First-principles data

compound & space group & case & measured & method & cell volume per atom [Å3/atom] \\
\hline
BCuTa & Cmcm & at 8 GPa & - & r²SCAN & 11.1 \\
Nb2P7SiTa2 & P1 & - & - & PET-OMat-S (machine-learned potential) & 16.3 \\
Na2O4Se & Cmcm & +0.75% uniaxial strain along [010] & unstrained Na2O4Se (Fddd): volume 13.94 Å³/atom (diffraction) & GGA-PBEsol & 14.0 \\
Au3PSe4 & Pmn21 & - & - & AM05 & 24.1 \\
SrNbNO2 & Ima2 & at 10 GPa & - & MACE-MPA-0+D3(BJ) (machine-learned potential) & 12.7 \\
AlCu5Ni6 & Immm & +1% uniaxial strain along [010] & - & EAM (force field) & 11.6 \\
Cd7HgS7Se & R3m & -1% uniaxial strain along [0001] & - & r²SCAN & 25.9 \\
CuInPd2 & P4/mmm & - & - & HSE & 15.4 \\